{"compound": "half-Heusler lithium zinc arsenide", "system": "(001)-plane biaxial strain: -1%", "method": "DFT-PBEsol", "lowest optical phonon at the zone centre (negative if imaginary) [cm⁻¹]": 185.5, "mean lattice thermal conductivity at 300 K [W/(m K)]": 7.388, "lattice thermal conductivity across the c axis at 300 K [W/(m K)]": 7.288, "lattice thermal conductivity along the c axis at 300 K [W/(m K)]": 7.589, "mean lattice thermal conductivity at 300 K with a single isotope of each element [W/(m K)]": 7.567}
{"compound": "Cd₂BeSe₃", "space_group": "I4̄m2", "method": "DFT (LDA)", "hole mass (harmonic mean over directions) [m_e]": 0.222, "shear modulus (Hill average) [GPa]": 22.79, "Young's modulus (Hill average) [GPa]": 61.23, "elastic constant C11 [GPa]": 97.53, "elastic constant C12 [GPa]": 36.11}
{"compound": "B2 cobalt aluminide", "space_group": "Pm3̄m", "system": "+0.75% [110] uniaxial strain", "method": "BLYP", "volume [Å³/atom]": 12.0}
{"compound": "YAuGe", "space_group": "P6₃mc", "method": "SevenNet-0 (machine-learned potential)", "volume [Å³/atom]": 21.4, "expt.": "volume = 20.52 Å³/atom (diffraction)"}